MoWSe₄ (P6̄m2, no. 187) | rVV10 | volume: 21.4 Å3/atom
MgRuNi₂C (P4/mmm, no. 123) | DFT (PBEsol) (remark: without LO-TO splitting) | highest optical phonon frequency at Γ: 570 cm^-1
TiMo₂CN₂ (I4mm, no. 107) | r2SCAN+SOC | ΔE_f: -0.68 eV/atom
ZrSe2 (R-3m), -1.5% biaxial strain in the (0001) plane | PET-OMat-S+D3(BJ) (machine-learned potential) | E_strained − E_unstrained: 4.449 meV/atom | average of the two in-plane principal stresses (tension taken as positive): -1.902 GPa
W2Ge (P-3m1) | r2SCAN meta-GGA | ΔE_f: 0.36 eV/atom
La2Cr4Si3GeC2 (I4mm) | DFT (PBEsol) (remark: doubtful: the cells may be in different spin or electronic states, so their differences needn't come from the stated change) | maximum zone-centre vibrational frequency of the computational cell: 661.7 cm^-1
β-As2Te3 (R-3m), -1.5% uniaxial strain along [0001] | r2SCAN+D3(BJ) | a: 4.057 angstrom | lattice constant c: 29.25 angstrom | theoretical density: 6.367 g cm⁻³ | mean nearest-neighbour (NN) spacing: 2.856 angstrom | minimum distance from As to its nearest neighbors: 2.827 angstrom | longest center-to-vertex distance in the As coordination polyhedron: 2.970 angstrom [measured: unstrained As2Te3 (R-3m): a = 4.047, c = 29.492 Å (300 K, powder diffraction); unstrained As2Te3 (monoclinic, C2/m): density 6.25 g/cm³]
In₂CuGa₃O₆ (C2/m, no. 12), +1.5% biaxial strain in the (001) plane | MACE-MPA-0 (machine-learned potential) (remark: without LO-TO splitting) | highest optical phonon frequency at Γ: 575 cm^-1
Mo2BSi (P63/mmc), on the lattice of Mo2BGe | DFT (PBEsol) | DOS near E_F (about ±0.2 eV): 0.526 states/eV per atom
IrRh₃In₄ (Im3̄m, no. 229) | DFT (PBEsol) | volume: 16.3 Å3/atom
thortveitite-type Sc₂Ge₂O₇ (C2/m, no. 12), +3% biaxial strain in the (100) plane, other dimensions held | optB88-vdW | computed smallest direct gap: 3.799 eV
RaMgPH (P3m1, no. 156) | DD-r2SCANH | computed smallest direct gap: 3.465 eV
KSbO₂ (C2/c, no. 15) | r2SCAN meta-GGA | ΔE_f: -1.65 eV/atom
Al6AsP2Sb3 (C2/m) | HSE06 hybrid DFT | computed energy band gap: 0.00 eV
CuSbTe (C2/c), on the lattice of AuSbTe | B3PW91 | computed smallest direct gap: 1.146 eV
TiRh₂Pd (P4/mmm, no. 123) | PET-OMAD-S (machine-learned potential) | wavenumber of the lowest-lying optical phonon at the Brillouin zone centre (negative if imaginary): 154.1 cm^-1
LiCuGa₂Se₄ (I4̄, no. 82) | HSE06 hybrid DFT | computed energy band gap: 2.11 eV
Ti₂CuB₂ (Cmmm, no. 65) | TM | DOS near E_F (about ±0.2 eV): 0.400 states/eV per atom
RbK₂Br₃ (P3̄m1, no. 164) | r2SCANh | computed energy band gap: 5.54 eV
HfSiC₂ (P3m1, no. 156) | PBEsol on HSE06 bands + spin-orbit coupling | basal-plane hole mobility at 300 K: 36.58 cm2/V·s | out-of-plane (c-axis) hole mobility at 300 K: 20.42 cm2/V·s | longitudinal hole mobility μ_h (along the stress, T = 300 K): 20.42 cm2/V·s | mean transverse hole mobility μ_h (⊥ loading axis, T = 300 K): 36.58 cm2/V·s
γ-CsPbI3 (Pnma), -0.5% biaxial strain in the (001) plane | DD-RSH-CAM | computed smallest direct gap: 3.866 eV
Ni2CuSn (I-4m2) | DFT-LDA | DOS near E_F (about ±0.2 eV): 0.561 states/eV per atom | average Fermi velocity: 5.590 10⁵ m/s
Ti₂RuSi₂ (Immm, no. 71), +1.6% biaxial strain in the (001) plane | DFT (PBEsol) | volume: 14.8 Å3/atom
NaFeI₄ (I4̄, no. 82) | r2SCAN meta-GGA (remark: not the ground state) | volume: 46.0 Å3/atom